Computed values

[PBEsol] Ga2Al2P3As (P3m1) (remark: without LO-TO splitting): highest-frequency Γ mode without LO–TO splitting = 439 1/cm
[Tersoff (force field)] α-quartz SiO2 (P3121), +0.5% biaxial strain in the (0001) plane: strain energy E_s = 0.215 meV/atom, average in-plane stress (tensile positive) = 0.513 GPa
[GW (G₀W₀@PBEsol)] InGaN2 (R3m), +1.5% uniaxial deformation along [0001]: calculated band gap = 0.78 eV [observed: In0.5Ga0.5N (alloy, wurtzite, P63mc): band gap 1.75 eV (film, 295 K, optical absorption)]
[PBEsol] B2 YZn (remark: doubtful): ρ(300 K) = 64.9 uOhm cm [observed: resistivity 30 μΩ cm (β' (ordered beta-brass type), single crystal, 298 K, approximate value)]
[PBEsol] zinc-blende AlAs, at 1.5 gigapascals: average κ_L at 300 K = 74.60 W/mK, mean κ_lat of the monoisotopic crystal at T = 300 K = 74.60 W/mK [observed: AlAs (zincblende, F-43m) at ambient pressure: thermal conductivity 0.8 W/(cm K)]
[PET-OMAD-S (machine-learned potential)] Heusler ScPd2Sn (Fm-3m) (remark: without LO-TO splitting): highest-frequency Γ mode without LO–TO splitting = 210 1/cm
[PET-MAD-S 1.6 (machine-learned potential)] zinc-blende ZnSe (F-43m), (001) plane strained biaxially by +0.8% (remark: without LO-TO splitting): highest-frequency Γ mode without LO–TO splitting = 206 1/cm [observed: unstrained ZnSe (zinc blende, F-43m): highest zone-centre phonon 205 cm⁻¹ (powder, 300 K, Raman scattering)]
[PBEsol] hexagonal close-packed Os: lowest q = 0 optical phonon frequency ν_opt (minus sign if imaginary) = 168.6 1/cm, basal-plane resistivity due to electron-phonon scattering at 300 K = 8.040 uOhm cm, phonon contribution to the c-axis resistivity at 300 K = 5.384 uOhm cm, λ_e-ph = 0.412, mean free path of electrons at 300 K = 8.689 nm [observed: resistivity 9.09 μΩ cm (273 K), resistivity 9.5 μΩ cm (hexagonal, 298 K), electron–phonon coupling constant 0.382 (by McMillan's formula, from measured Tc and Debye temperature, Coulomb pseudopotential 0.122, McMillan equation)]
[PBE] Ge3Si (P-4m2): E_form = 0.02 eV/atom
[r2SCAN] perovskite KZnF3: unit-cell parameter a = 4.050 Å, mass per unit volume = 4.036 g/cm3, average distance from each atom to its closest neighbor = 2.193 Å, shortest F–X distance (X in the first shell) = 2.025 Å, longest F bond length in the first coordination shell = 2.025 Å [observed: a = 4.06 Å (perovskite, cubic perovskite cell), density 4.02 g/cm³ (perovskite)]
[PBEsol] ScP (Fm-3m), in the unit cell of ScAs: ρ(300 K) = 18.7 uOhm cm
[r2SCAN] C (Fd-3m): V/N = 5.6 Å³ per atom [observed: volume 5.67 Å³/atom (313 K, diffraction)]
[PBEsol] CuAu-ordered GaAlN2, (001) plane strained biaxially by +1.6%: polycrystalline longitudinal sound velocity = 8.406 km s⁻¹, isotropic aggregate V_S = 4.852 km s⁻¹, elastic-constant Debye temperature T_D = 719.7 K
[PET-OMAD-S (machine-learned potential)] Heusler ScNi2Ga: compression modulus = 138 GPa
[SevenNet-0 (machine-learned potential)] TiHfCO (P4/mmm): E_form = -1.65 eV/atom
[PBEsol] CsCl-type RhIn (Pm-3m): V/N = 16.2 Å³ per atom [observed: volume 16.32 Å³/atom (diffraction)]
[PBEsol] δ′-NbN (remark: without LO-TO splitting): highest-frequency Γ mode without LO–TO splitting = 661 1/cm
[PBEsol] Pb (Fm-3m): compression modulus = 48 GPa [observed: bulk modulus 46 GPa (293 K)]
[r2SCAN] CaZnO2 (I4_1/amd): V/N = 11.9 Å³ per atom
[PBE] PdAl (P2_13): V/N = 14.7 Å³ per atom
[PBEsol] magnesite (MgCO3) (R-3c), at 9 GPa: calculated lowest direct bandgap = 5.569 eV
[PBEsol] wurtzite CdS (P6_3mc) (remark: without LO-TO splitting): highest-frequency Γ mode without LO–TO splitting = 298 1/cm [observed: CdS (F-43m): highest zone-centre phonon 246 cm⁻¹ (film, 4.1 nm, 100 K, in situ resonant Raman)]
[PBEsol] rutile GeO2, (001) plane strained biaxially by +1%: compression modulus = 209 GPa [observed: unstrained GeO2 (tetragonal, P42/mnm): bulk modulus 259 GPa]
[PBEsol] Ga-I, at 20 gigapascals: unit-cell parameter a = 4.145 Å, c-axis lattice parameter = 4.195 Å, mass per unit volume = 7.418 g/cm3, average distance from each atom to its closest neighbor = 2.320 Å, shortest Ga–X distance (X in the first shell) = 2.320 Å, longest Ga bond length in the first coordination shell = 2.579 Å [observed: Ga (Cmce): a = 4.511, b = 7.645, c = 4.517 Å (diffraction, on the paper's own axes); Ga (Cmce) at ambient pressure: density 5950 kg/m³ (293 K)]